Computed values

GGA-PBEsol gives Y5AuCu4 (P4/mmm) an atomic volume of 21 A^3/atom.
GGA-PBEsol gives intermetallic BaAuSn (Imm2, orthorhombic) an atomic volume of 28 A^3/atom.
r²SCAN gives intermetallic TaNb2Cd2 (I4/mmm, tetragonal) an atomic volume of 19 A^3/atom.
PET-OMat-S (machine-learned potential) gives intermetallic MnNi5Zn6 (Immm, orthorhombic) an atomic volume of 12 A^3/atom.
GGA-PBEsol predicts that ordered Co2WSi1.5Ge0.5 (Amm2, orthorhombic) has an atomic volume of 12 A^3/atom.
GGA-PBEsol gives the lead gallium oxide PbGa2O4 (Fd-3m, cubic) an atomic volume of 13 A^3/atom. Experimentally, PbGa2O4 (P1) has a volume of 15.07 Å³/atom (diffraction).
GGA-PBEsol predicts that Ga4Al2N3As2P (R3, rhombohedral) has an atomic volume of 16 A^3/atom.
GGA-PBEsol predicts that the scandium hafnium zirconium nitride ScHf2Zr3N6 (C2/m, monoclinic) has an atomic volume of 12 A^3/atom.
GGA-PBEsol gives intermetallic PtCoRh3Ni3 (Pmm2, orthorhombic) an atomic volume of 12 A^3/atom.
PET-OMat-S+D3(BJ) (machine-learned potential) predicts that Bi2Se2Te (R3m) has an atomic volume of 30 A^3/atom. Experimentally, Bi2Se2Te (R-3m) has a volume of 29.43 Å³/atom (diffraction).
GGA-PBEsol gives intermetallic Zr2Pt2Ga (C2/c, monoclinic) an atomic volume of 18 A^3/atom.
PET-OMAD-S (machine-learned potential) gives intermetallic MgLaPd4In2 (R-3m, rhombohedral) an atomic volume of 19 A^3/atom.
r2SCAN+D3(BJ) gives the zirconium tantalum selenide Zr2TaSe6 (R-3, rhombohedral) an atomic volume of 24 A^3/atom.
GGA-PBEsol gives Fe2AlB2 (P4/mbm) an atomic volume of 9 A^3/atom. In experiments on Fe2AlB2 (Cmmm), the volume is 9.28 Å³/atom (diffraction).
SevenNet-l3i5 (machine-learned potential) gives the yttrium molybdenum nitride YMoN3 (Pmc21, orthorhombic) an atomic volume of 13 A^3/atom.
HSE predicts that ordered MgAl1.5Ga0.5S2Se2 (P1, triclinic) has an atomic volume of 24 A^3/atom.